First-principles data

compound & space group & system & theory & remark & V/N [Å3/atom] & experiment \\
\hline
AlGeTe$_{3}$ & P-31m & - & rev-vdW-DF2 & - & 30.7 & - \\
Pb$_{2}$MgSSe$_{2}$ & Imm2 & - & MACE-MPA-0 (machine-learned potential) & - & 26.1 & - \\
HfV$_{2}$Mn & Immm & - & DFT-PBEsol & - & 14.1 & - \\
3R-WS$_{2}$ & R3m & uniaxial strain ε = -1.2% along [1-100] & SCAN+rVV10 & - & 17.8 & unstrained WS2 (R3m): volume = 17.74 Å³/atom (diffraction) \\
ScGe & Cmcm & - & r2SCAN-L & - & 19.0 & - \\
Mg3Hf4Zr2 & P-1 & at 4 GPa & PET-MAD-S 1.6 (machine-learned potential) & - & 21.6 & - \\
Ca$_{2}$ZnGa$_{3}$Al$_{4}$ & P-4m2 & - & r2SCAN+SOC & - & 19.7 & - \\
CuNiO2 & C2/m & - & DFT-PBEsol & - & 9.3 & - \\
TlIn$_{3}$H$_{4}$Te$_{4}$ & P1 & - & HSE06+D3(BJ) & - & 26.4 & - \\
IrB$_{2}$ & Pmmn & - & DFT-r2SCAN & - & 9.5 & - \\
MoIr5Al4 & P4/mmm & - & DFT-PBEsol & - & 13.6 & - \\
Pb$_{3}$CdSTe$_{3}$ & R3m & - & DFT (LDA) & - & 28.6 & - \\
CuAgHgI$_{4}$ & I-4 & - & DFT-HSE06 & - & 37.1 & - \\
SrV$_{2}$PdO$_{8}$ & P-3 & - & DFT-PBEsol & - & 13.3 & - \\
Sr4Sb2O & I4mm & -1% uniaxial strain along [001] & SevenNet-0+D3(BJ) (machine-learned potential) & doubtful & 29.6 & - \\
PdTeO4 & C2/c & - & DFT-PBEsol & - & 16.1 & - \\
HfPd$_{2}$Mn & I4/mmm & - & DFT-PBEsol & - & 15.4 & - \\
Cs$_{3}$AgMoWO$_{8}$ & P3m1 & - & DFT-HSE06 & - & 21.2 & - \\
Al$_{5}$Ge$_{3}$ & P1 & - & MACE-MPA-0 (machine-learned potential) & - & 20.9 & - \\
ZnAu & P-3m1 & 3 + 3 superlattice & r2SCAN+SOC & - & 15.9 & ZnAu (Pm-3m): volume = 16.23 Å³/atom (diffraction) \\
MgHg4Te5 & I-4m2 & - & BLYP+D3(BJ) & - & 33.8 & - \\
RuGa$_{3}$ & P4$_{2}$/mnm & - & PET-OMat-S+D3(BJ) (machine-learned potential) & - & 17.6 & volume = 17.56 Å³/atom (diffraction) \\
Cu$_{2}$Bi$_{2}$O$_{2}$SSe & P4mm & - & r2SCAN+D4 & - & 16.5 & - \\
MgHg$_{4}$SSe$_{4}$ & R3m & - & PET-OMAD-S (machine-learned potential) & - & 27.5 & - \\